formula	space group	case	theory	remark	result	observed
cubic Fe₄RuV	F4̄3m	-	MACE-MPA-0 (machine-learned potential)	-	bulk elastic modulus 171 GPa	-
rhombohedral GeSn₂S₆	R3̄	-	HSE06+D3(BJ)	-	average volume per atom 20.7 Å³ per atom	-
orthorhombic GeSiO₄	Cmmm	-	r²SCAN	-	average volume per atom 8.5 Å³ per atom	-
Ag5Cu	Pmmm	-	vdW-DF-cx	-	calculated energy band gap 0.00 eV	-
monoclinic HgSn₂Pb₂S₅	Cm	+1.5% biaxial (010) strain at constant perpendicular cell length	RS-DDH+SOC	-	calculated direct gap Eg,dir 0.871 eV	-
hexagonal PdLaSi	P6̄m2	-	PET-MAD-S 1.6 (machine-learned potential)	without LO-TO splitting	ω_max(Γ) 273 cm^-1	-
cubic RuMn₄Ta	F4̄3m	-	MS0	-	average volume per atom 11.9 Å³ per atom	-
rhombohedral In₂C₃N₆	R32	-	TPSSh	-	average volume per atom 14.6 Å³ per atom	-
tetragonal PbTlI₃	I4/mcm	-	PET-OMat-S (machine-learned potential)	-	average volume per atom 47.5 Å³ per atom	PbTlI3 (Cmcm): volume = 40.81 Å³/atom (diffraction)
hexagonal Ga₂PtRhTi₂	P6̄m2	(0001) plane strained biaxially by +1.6%	PBEsol	-	electronic density of states near the Fermi level (within about 0.2 eV) 0.503 states/eV per atom; strain energy per atom 7.740 meV per atom; average of the two in-plane principal stresses (tension taken as positive) 5.417 GPa	-
tetragonal PdNb	P4/nmm	-	PBEsol	-	electronic density of states near the Fermi level (within about 0.2 eV) 0.783 states/eV per atom; average Fermi velocity 3.667 10⁵ m/s; C11 226.9 GPa; C12 249.2 GPa; C13 154.8 GPa; C33 298.4 GPa	-
orthorhombic CoW	Pmma	(001) plane strained biaxially by +1.5%	PET-MAD-S 1.6 (machine-learned potential)	-	average volume per atom 13.1 Å³ per atom	-
CdZnTe2	I-42d	-	PBEsol+D3(BJ)	-	calculated direct gap Eg,dir 1.032 eV	-
monoclinic ZnSrP	C2/m	-	WC	-	calculated direct gap Eg,dir 0.927 eV	-
chalcopyrite AgTlSe2	I-42d	-1.5% biaxial strain in the (100) plane	r²SCAN	-	average volume per atom 29.0 Å³ per atom	unstrained AgTlSe2 (P-31m): volume = 28.01 Å³/atom (diffraction)
Sc6AlGaSi4	C2/m	-0.8% biaxial strain in the (001) plane	PBEsol	-	electronic density of states near the Fermi level (within about 0.4 eV) 0.546 states/eV per atom; strain energy per atom 1.906 meV per atom; average of the two in-plane principal stresses (tension taken as positive) -2.153 GPa	-
L10 PtFe	P4/mmm	pressurized to 3 GPa	OFR2	-	average volume per atom 13.4 Å³ per atom	PtFe (P4/mmm) at ambient pressure: volume = 13.70 Å³/atom (diffraction)
cubic AgNiMg₂	Fm3̄m	fixed Mg₂PtAg cell	WC	-	electronic density of states near the Fermi level (within about 0.2 eV) 0.450 states/eV per atom; average Fermi velocity 7.683 10⁵ m/s; maximum site-projected spin moment 0.000 μ_B	-
trigonal AlInN₂	P3m1	-	PBEsol	-	average volume per atom 12.9 Å³ per atom	-
Sn2Se3Te	P3m1	-	vdW-DF-cx	-	ΔEf -0.30 eV/atom	-
1T-PdTe₂	-	+2% uniaxial strain parallel to [112̄0]	rSCAN	-	electronic density of states near the Fermi level (within about 0.2 eV) 0.465 states/eV per atom; average Fermi velocity 6.457 10⁵ m/s	-
trigonal SnGe₂Si₅	P3m1	-	PBEsol	without LO-TO splitting	ω_max(Γ) 466 cm^-1	-
cubic Au₇Ge	Fm3̄m	-	MACE-MPA-0 (machine-learned potential)	-	ΔEf 0.05 eV/atom	-
tetragonal RhCuHf₂	P4/mmm	-	r²SCAN	-	electronic density of states near the Fermi level (within about 0.2 eV) 0.906 states/eV per atom; average Fermi velocity 3.742 10⁵ m/s	-
BaAs2B2O7	R32	on the lattice of BaSb2B2O7	B1WC	-	calculated energy band gap 5.24 eV	-
monoclinic Pb₄Sr₂Te₅S	C2/m	fixed Sr₂Sn₄Te₅S cell	optB88-vdW	-	calculated direct gap Eg,dir 1.331 eV	-
tetragonal Nb₂Se	P4/nmm	-	r2SCAN+D3(BJ)-ATM	-	electronic density of states near the Fermi level (within about 0.4 eV) 0.545 states/eV per atom	-
hexagonal Y₂RbCsSe₄	P6̄m2	-	PBEsol	-	electron effective mass 0.49 m₀	-
tetragonal Rh₂BaSb₂	I4/mmm	-	r²SCAN	-	ΔEf -0.77 eV/atom	-
VSe2	R3m	at 1 GPa	HSE06+D3(BJ)	-	magnetic moment per atom 0.33 μ_B/atom	-
trigonal InLuY₂Mg₂	P3̄m1	(0001) plane strained biaxially by +1.5%	rev-vdW-DF2	-	average volume per atom 26.8 Å³ per atom	-
tetragonal PtS	-	[110], [001] shear strain component = +1.5%	PBEsol	-	softest optical mode frequency at q = 0 (negative if unstable) 107.7 cm^-1	-